compound  symmetry  functional  volume [Å^3/atom]  expt.
Cu2ScInW4O16  C2  DFT-PBEsol  11.4  -
4H-CdI2  P63mc  r²SCAN+D3(BJ)  36.1  CdI2 (P3m1): volume = 35.47 Å³/atom (diffraction)
Al6As2PSb3  P31m  DFT-PBE  26.2  -
Fe2Ni  P-3m1  MACE-MPA-0 (machine-learned potential)  11.6  -